Computed values

We ran HSEsol on cubic potassium tantalate (-1% isotropic strain within the (110) plane) and found that its calculated smallest direct gap is 4.032 eV. In the lab, unstrained KTaO3 (Pm-3m) shows a smallest direct gap of 4.35 eV (single crystal, spectroscopic ellipsometry).
When rock-salt cadmium oxide is calculated with hybrid DFT (HSE06), the calculated smallest direct gap is 2.161 eV and the energy relative to the wurtzite structure is -18.98 meV/atom. In experiments on it, the smallest direct gap is 2.2 eV.
When OsO4 in I-42m is calculated with HSE06+D3, the calculated smallest direct gap is 4.771 eV.
When scandium oxide (Sc2O3) in #61 ((100) biaxial strain, ε_∥ = +3.6%, ε_⊥ = 0) is calculated with hybrid DFT (HSE06), the calculated smallest direct gap is 5.706 eV, the energy relative to the unstrained cell is 35.69 meV/atom and the mean in-plane stress, positive in tension is 12.72 GPa. Measurements on unstrained Sc2O3 (Ia-3) find a band gap of 6.3 eV.
When CsKInBi in R3m is calculated with HSE12, the calculated smallest direct gap is 1.048 eV and the hole mass (harmonic mean over directions) is 0.563 m_e.
When orthorhombic barium titanate (applied [010]–[100] shear of +4.5%) is calculated with WC, the calculated smallest direct gap is 2.730 eV. In the lab, unstrained BaTiO3 (tetragonal, P4mm) shows a smallest direct gap of 3.13 eV (single crystal, 298 K, from k^2 extrapolation, optical absorption edge).
When Cd3Hg2S5 in Imm2 is calculated with B1WC, the calculated smallest direct gap is 1.173 eV.
When AsF4 in #1 is calculated with CAM-B3LYP, the calculated smallest direct gap is 10.15 eV.
We ran PBE0 on ordered Mg0.4Hg0.6S0.8Se0.2 in #119 and found that its calculated smallest direct gap is 2.079 eV.
We ran GW (G0W0@PBE) on a 2D sheet of ordered GeSe0.5Te0.5 and found that its calculated smallest direct gap is 0.890 eV.
When ZnCd2S2Se in #36 is calculated with r2SCANh, the calculated smallest direct gap is 2.283 eV.
When Zr2SnSSe5 in Cm is calculated with HSE06+D3(BJ), the calculated smallest direct gap is 1.007 eV.
We ran HSEsol on chalcopyrite zinc tin arsenide (-0.75% isotropic strain within the (001) plane) and found that its calculated smallest direct gap is 0.606 eV. Experiment gives unstrained ZnSnAs2 (I-42d) a band gap of 0.7 eV.
When scandium oxybromide (ScOBr) in #59 is calculated with HSE06+D3(BJ), the calculated smallest direct gap is 4.927 eV.
We ran hybrid DFT (HSE06) on AlAuSiSe4 in #82 and found that its calculated smallest direct gap is 2.558 eV and its hole mass (harmonic mean over directions) is 0.934 m_e.
When selenium (Se) in #4 is calculated with DFT-LDA (remark: doubtful), the calculated smallest direct gap is 0.696 eV. In the lab, Se (P3221) shows a smallest direct gap of 1.95 eV (at an unstated temperature).
We ran hybrid DFT (HSE06) on Rb6H4ClF in #12 and found that its calculated smallest direct gap is 4.256 eV.
We ran DFT (PBEsol) on ordered Hf0.5Ti0.5SiO4 in #119 and found that its calculated smallest direct gap is 2.785 eV.
When C10H8As3O6V in C2 is calculated with DSH, the calculated smallest direct gap is 3.759 eV.
We ran hybrid DFT (HSE06) on tetragonal CaTiO3 in I4/mcm (+1.5% shear strain between [100] and [001]) and found that its calculated smallest direct gap is 3.831 eV, its energy relative to the unstrained cell is 0.931 meV/atom and its shear stress is 1.840 GPa. In experiments on unstrained CaTiO3 (orthorhombic perovskite, Pnma), the smallest direct gap is 3.5 eV (Gamma-Gamma, approximate).
When LiAlTe2 in I-42d (on the lattice of LiGaTe2) is calculated with rSCAN, the calculated smallest direct gap is 2.744 eV.
When Pb3Si3N8 in #174 (-1.6% isotropic strain within the (0001) plane) is calculated with hybrid DFT (HSE06), the calculated smallest direct gap is 1.470 eV, the energy relative to the unstrained cell is 6.029 meV/atom and the mean in-plane stress, positive in tension is -4.264 GPa.
When AgCl3 in #166 is calculated with LAK, the calculated smallest direct gap is 1.169 eV.
We ran hybrid DFT (HSE06) on BaYLiSe3 in Cmcm and found that its calculated smallest direct gap is 2.525 eV.
When ordered K0.5Na0.5Sr0.5Ca0.5I3 in #146 ([11-20] axis strained uniaxially by -2%) is calculated with hybrid DFT (HSE06), the calculated smallest direct gap is 5.241 eV.
We ran B1WC on ordered Cd0.5Zn0.5Se0.75Te0.25 in #5 (-1% isotropic strain within the (001) plane) and found that its calculated smallest direct gap is 1.616 eV.
When scandium tantalate (ScTaO4) in #65 ([010] axis strained uniaxially by +1%) is calculated with DFT-LDA, the calculated smallest direct gap is 2.536 eV.
We ran hybrid DFT (HSE06) on NiCaO2 in #123 (at 4 GPa) (remark: doubtful) and found that its calculated smallest direct gap is 2.539 eV.
We ran DFT (PBEsol) on Cs2InBiI6 in Fm-3m (+3% biaxial strain in the (111) plane, other dimensions held) and found that its calculated smallest direct gap is 0.437 eV.
When Cs2InSb in P21/m (+0.5% uniaxial strain along [010]) is calculated with DFT (r2SCAN), the calculated smallest direct gap is 0.555 eV.
When ordered AlP0.4As0.6 in #44 is calculated with DFT (PBEsol), the calculated smallest direct gap is 1.199 eV.
When ScSiS3 in #148 is calculated with r2SCAN+D3(BJ), the calculated smallest direct gap is 1.527 eV.